Q: What does rigid-ion Morse (force field) give for two-layer pseudowollastonite (CaSiO3) [C2/c] (+1.2% uniaxial strain along [001])?
A: The volume is 13 Å³ per atom.
Experimentally, unstrained CaSiO3 (C2/c) has a volume of 13.27 Å³/atom (diffraction).

Q: What does WC give for ZrNi2P2 [I4/mmm]?
A: The formation energy is -0.9 eV per atom.

Task: estimate the optB86b-vdW result for rhombohedral Ba2AuSi [R3m, rhombohedral].
Answer: volume 37 Å³ per atom

Q: What does EAM (force field) give for orthorhombic W2AuPd3 [Pmm2, orthorhombic]?
A: The lowest optical phonon at the zone centre (negative if imaginary) is 10.24 cm⁻¹.

Q: What does PBEsol give for hexagonal dilithium peroxide (LiO) [P-62m, hexagonal] (at 6 GPa)?
A: The lowest optical phonon at the zone centre (negative if imaginary) is 139.5 cm⁻¹, the mean lattice thermal conductivity at 300 K is 11.31 W/(m K), the lattice thermal conductivity across the c axis at 300 K is 10.65 W/(m K), the lattice thermal conductivity along the c axis at 300 K is 12.64 W/(m K) and the mean lattice thermal conductivity at 300 K with a single isotope of each element is 11.38 W/(m K).

Q: What does HSE12s give for orthorhombic Li2CdGeSe2Te2 [Fmm2, orthorhombic] (remark: doubtful)?
A: The hole mass (harmonic mean over directions) is 0.689 m_e.

Task: estimate the r2SCAN result for rhombohedral LaScSbTe [R3m, rhombohedral] (on the lattice of LaYSbTe).
Answer: mean distance to the nearest neighbour 3.097 Å and mean distance from the Sc site to its 6 nearest neighbours 3.068 Å

Q: What does N12 give for monoclinic In2Ga3P4Sb [Cm, monoclinic]?
A: The volume is 23 Å³ per atom.

Task: estimate the Tersoff (force field) result for zinc-blende beryllium monoxide (at 4 GPa).
Answer: volume 7 Å³ per atom
In experiments on BeO (P63mc) at ambient pressure, the volume is 6.90 Å³/atom (diffraction).

Task: estimate the GW (G₀W₀@HSE06) result for trigonal BeZn2S3 [P3m1, trigonal] (at 1 GPa).
Answer: computed smallest direct gap 4.666 eV

Task: estimate the PBEsol on HSE06 bands + SOC result for tetragonal InGa2AlP4 [P-4m2, tetragonal] (+1% biaxial strain in the (001) plane) (remark: doubtful).
Answer: hole mobility at 300 K (normal to the strained plane) 131.7 cm²/(V s)

Task: estimate the PET-OMat-S (machine-learned potential) result for monoclinic Tl2In3P3S3 [Pm, monoclinic].
Answer: shear modulus (Hill average) 15.92 GPa, Young's modulus (Hill average) 40.75 GPa, highest zone-centre vibration of the computed cell 335.8 cm⁻¹, energy of mixing from In5P3S3 and Tl5P3S3 in the Pmm2 structure 6.250 meV/atom, Poisson's ratio (Hill average) 0.280 and longitudinal speed of sound in a polycrystal 3.231 km/s

Q: What does r2SCAN give for trigonal RbKZrF6 [P312, trigonal]?
A: The volume is 21 Å³ per atom.

Task: estimate the PBEsol result for orthorhombic Ba4Pt4ZnCd3 [Imm2, orthorhombic].
Answer: density of states within about 0.4 eV of the Fermi level 0.452 states/eV per atom, highest zone-centre vibration of the computed cell 169.0 cm⁻¹ and energy of mixing from BaPtZn and BaPtCd in the P63/mmc structure 4.546 meV/atom

Task: estimate the PBEsol result for rhombohedral ScKTe2 [R3m, rhombohedral].
Answer: formation energy -1.1 eV per atom

Task: estimate the r2SCAN result for cubic HfPdCuGa [F-43m, cubic].
Answer: lattice constant a 6.272 Å, density 11.26 g/cm³ and mean distance to the nearest neighbour 2.716 Å

Task: estimate the r2SCAN result for cubic ScRhNiIn [F-43m, cubic].
Answer: density of states within about 0.2 eV of the Fermi level 0.745 states/eV per atom and mean Fermi velocity 4.170 10⁵ m/s

Q: What does r2SCAN give for tetragonal ruthenia (RuO2) [P42/mnm, tetragonal]?
A: The lattice constant a is 4.479 Å, the lattice constant c is 3.107 Å, the density is 7.088 g/cm³, the mean distance to the nearest neighbour is 1.934 Å, the shortest distance from O to its first shell of neighbours is 1.934 Å and the longest distance from O to its first shell of neighbours is 1.984 Å.
Experimentally, RuO2 (P42/mnm) has a = 4.491, c = 3.107 Å (295 K, powder X-ray diffraction) and a density of 7.05 g/cm³ (tetragonal, 298 K).

Q: What does PBEsol give for orthorhombic W2IrNi [Pmm2, orthorhombic]?
A: The transverse speed of sound in a polycrystal is 2.868 km/s and the elastic Debye temperature is 396.2 K.

Q: What does PBEsol give for tetragonal silver metaborate (AgBO2) [I-42d, tetragonal]?
A: The mean electron effective mass is 0.48 electron masses.

Q: What does PBEsol give for tetragonal PtNi2Zn [I-4m2, tetragonal]?
A: The elastic constant C12 is 179.7 GPa, the elastic constant C13 is 186.8 GPa, the elastic constant C33 is 269.1 GPa, the elastic constant C44 is 102.1 GPa, the largest spin moment on one atom is 0.549 μB and the Poisson's ratio (Hill average) is 0.350.

Task: estimate the SevenNet-l3i5 (machine-learned potential) result for Na2LiN9 [C2/m].
Answer: volume 14 Å³ per atom

Task: estimate the HSE06+D3 result for gamma-H4NBr (+1.5% uniaxial strain along [100], other dimensions held) (remark: without LO-TO splitting).
Answer: highest zone-center phonon frequency 3297 cm⁻¹
Experimentally, unstrained H4NBr (phase II, disordered cubic (CsCl type), P-43m) has a highest zone-centre phonon of 3135 cm⁻¹ (single crystal, 300 K, F2 N-H stretch (nu3), highest Raman-active fundamental, Raman scattering).

Task: estimate the SOGGA11-X result for monoclinic Co2SbAsO2 [P21, monoclinic].
Answer: computed smallest direct gap 3.888 eV